crystal	space group	system	experiment	functional	cell volume per atom [Å^3/atom]
h-BN	-	-	volume 9.04 Å³/atom (diffraction)	rev-vdW-DF2	9
zinc-blende ScN	-	at 4.5 GPa	ScN (Fm-3m) at ambient pressure: volume 10.94 Å³/atom (diffraction)	DFT (PBE)	14
C	Ia-3	at 2.5 GPa	C (Fd-3m) at ambient pressure: volume 5.67 Å³/atom (323 K, diffraction)	DFT (PBE)	6
Li3CrS4	P-43m	-	-	r2SCAN meta-GGA	26
wurtzite InSb	-	+1.6% isotropic strain within the (0001) plane	unstrained InSb (F-43m): volume 34.12 Å³/atom (diffraction)	r2SCAN meta-GGA	36
2H-GaAs	-	-	GaAs (F-43m): volume 22.59 Å³/atom (diffraction)	r2SCAN meta-GGA	23
Sn7Si5	P3m1	at 1.5 GPa	-	DFT (PBE)	29
HfZrO4	#59	-0.75% isotropic strain within the (001) plane	-	DFT (PBEsol)	11
Cs2LaLuS4	#12	-	-	MACE-MPA-0 (machine-learned potential)	30
InGaAs2	#156	+0.75% isotropic strain within the (11-20) plane	-	PET-OMat-S+D3(BJ) (machine-learned potential)	26
Ir2Ni6GeSi3	#6	-	-	DFT (PBEsol)	12
FeCr3C4	Pmmm	-	-	PET-OMat-S (machine-learned potential)	8
TaNbCo4	F-43m	spins alternating (001) planes	-	DFT (PBEsol)	12
Mg2HgZnO4	P4mm	-	-	DFT (PBE)	12
NiAs-type TiS	-	uniaxially strained by +1% along [0001]	unstrained TiS (P63/mmc): volume 15.18 Å³/atom (diffraction)	DFT (PBE)	15
TiNbSi4	#22	uniaxially strained by -1.6% along [100]	-	DFT (PBEsol)	14
AuBiTe2	P3m1	-	-	DFT (PBEsol)	35
Sc6AlN7	#166	-	-	PET-OMAD-S+D3(BJ) (machine-learned potential)	10
Ba3ZrTi2O9	Pmm2	-2% uniaxial strain along [001]	-	PET-OMAD-S (machine-learned potential)	13
InGaPSb	#160	-	-	MACE-MPA-0 (machine-learned potential)	28
BaSrTi2O6	#8	+1.5% isotropic strain within the (001) plane	-	MACE-MPA-0 (machine-learned potential)	13
zinc-blende ZnS	#216	-	volume 19.78 Å³/atom (diffraction)	WC	19
Ca2Ni6P5	I4/mmm	+1.5% uniaxial strain along [001]	-	DFT (PBEsol)	13
InGa2AlO6	#8	-	-	DFT (PBEsol)	11